DFT results

ordered MgS0.5Se0.25Te0.25 [Imma] (Imma-ordered, unlike-pair fraction 62%) was studied in DFT (PBEsol), where its crystallographic density Dx equals 3.789 g/cm^3, its average nearest-neighbor distance ⟨dNN⟩ equals 2.673 Å, its unit-cell parameter a equals 7.697 Å, its b-axis lattice constant equals 10.88 Å and its unit-cell edge length c equals 7.702 Å.
Within DFT-LDA, NiPdGeSi [Pm] is found to have a unit-cell parameter a of 5.417 Å, a b-axis lattice constant of 3.401 Å, a unit-cell edge length c of 5.880 Å, a crystallographic density Dx of 8.151 g/cm^3, an average nearest-neighbor distance ⟨dNN⟩ of 2.338 Å and a lattice angle β of the conventional cell of 90.42 °.
Within r2SCAN meta-GGA, cubic perovskite SnCsI3 (-2% [001] uniaxial strain) is found to have a crystallographic density Dx of 4.382 g/cm^3, an average nearest-neighbor distance ⟨dNN⟩ of 3.350 Å, a shortest Sn–neighbor distance in the first coordination shell of 3.059 Å, a largest Sn–ligand distance in the first coordination shell of 3.129 Å and a mean transverse strain ε_trans of 0.234 %.
VNbO4 [Cmmm] (+2.25% biaxial strain parallel to (001)) was studied in optB86b-vdW (remark: not the ground state), where its maximum atom-resolved spin moment equals 1.163 μB.
ZrVHg [I4mm] was studied in PET-OMat-S (machine-learned potential), where its lowest zone-centre optic mode frequency (negative when imaginary) equals 78.93 cm^-1.
Within GW (G0W0@PBE), α-PbCsI3 [Pm-3m] is found to have a calculated smallest valence-to-conduction band gap at the same k-point of 1.901 eV.
rock salt KCl was studied in TASK, where its calculated smallest valence-to-conduction band gap at the same k-point equals 8.763 eV. When it is measured, the band gap is 8.5 eV (NaCl structure, approximate value).
Within r2SCAN meta-GGA, BaSrTi2O6 [I4mm] (remark: doubtful) is found to have a mh* (harmonic average over directions) of 1.200 m_e.
C40 MoSi2 (+3.6% biaxial strain parallel to (0001)) was studied in DFT (PBE), where its E_strain equals 39.05 meV atom⁻¹ and its average in-plane stress (σxx + σyy)/2 (tensile > 0) equals 11.94 GPa.
Within DFT (PBEsol), Al4Co [I4/m] is found to have a V/N of 13.8 Å3/atom.
Within DFT (PBEsol), YCaNa3Se4 [P-43m] is found to have a me* of 0.37 m_e.
Within DFT (PBEsol), K3TaO8 [I-42m] (+0.8% biaxial strain in the (001) plane) is found to have a calculated band gap of 3.16 eV.
Within DFT-LDA, awaruite (FeNi3) is found to have a magnetic moment of 1.14 μB/atom. Measurements on FeNi3 (Pm-3m) find a saturation moment per atom of 1.22 μB (single crystal, 300 K, atomically ordered, volume magnetization).
Within DFT-LDA, ordered InP0.5As0.5 [P3m1] (-1.5% [0001] uniaxial strain) is found to have a V/N of 26.0 Å3/atom.
Within HSEsol, a two-dimensional structure of TiWSe4 (remark: doubtful: this k-mesh is coarse for a metal) is found to have an E_vac − EF of 5.90 eV.
ordered Rb0.5K0.5Ag [Fm-3m] (at p = 2 GPa) was studied in DFT (PBE), where its electronic DOS in a window of about ±0.2 eV centered on the Fermi energy equals 0.144 states/eV per atom.
V3TiO6 [R3] was studied in r2SCAN meta-GGA (remark: doubtful: it includes the strain energy of another functional's geometry), where its formation energy from the elements equals -2.80 eV/atom.
Hf3Si3N8 [R3] was studied in PET-OMat-S (machine-learned potential), where its second-order elastic constant C44 equals 85.25 GPa, its Poisson's ratio (Voigt–Reuss–Hill average) equals 0.295, its longitudinal sound velocity vl (polycrystalline) equals 6.025 km/s, its transverse acoustic velocity vT in polycrystalline form equals 3.249 km/s and its Debye temperature from elastic constants equals 473.6 K.
Within PET-OMat-S (machine-learned potential), HfNbSi2 [Pmmm] is found to have a Hill-averaged shear modulus GH of 58.84 GPa, a VRH-averaged elastic modulus E of 155.1 GPa, a Poisson's ratio (Voigt–Reuss–Hill average) of 0.318, a longitudinal sound velocity vl (polycrystalline) of 5.220 km/s, a transverse acoustic velocity vT in polycrystalline form of 2.695 km/s and a Debye temperature from elastic constants of 350.8 K.
cubic perovskite ZnKF3 [Pm-3m] was studied in HSE06@PBE, where its calculated band gap equals 6.10 eV.
GaAl5P3Sb3 [Cm] (+2% uniaxial strain along [010], other dimensions held) was studied in PET-OMat-S (machine-learned potential), where its E_strain equals 3.229 meV atom⁻¹ and its longitudinal stress in uniaxial tension (+) or compression (−) equals 2.013 GPa.
Within DFT (PBEsol), TbAs [Fm-3m] (-1.5% biaxial strain parallel to (001)) is found to have an electronic density of states at the Fermi level N(EF) of 2.647 states/eV per atom, an average vF of 0.530 10⁵ m/s, a spin polarization near EF of -94.92 %, a maximum atom-resolved spin moment of 5.811 μB, an E_strain of 7.643 meV atom⁻¹ and an average in-plane stress (σxx + σyy)/2 (tensile > 0) of -3.298 GPa. In experiments on unstrained TbAs (Fm-3m), the ordered moment is 7.7 μB (powder, for Tb, neutron diffraction).
Within PBE0, AlScLa2O6 [R-3] (+1.6% biaxial strain parallel to (0001)) is found to have a calculated smallest valence-to-conduction band gap at the same k-point of 6.761 eV.
Within CHGNet 0.3.0 (machine-learned potential), Re2MoO9 [P4/mmm] is found to have a Hill-averaged shear modulus GH of 95.51 GPa, a VRH-averaged elastic modulus E of 246.4 GPa, a second-order elastic constant C11 of 510.4 GPa, a second-order elastic constant C12 of 52.96 GPa, a second-order elastic constant C13 of 41.15 GPa and a second-order elastic constant C33 of 472.3 GPa.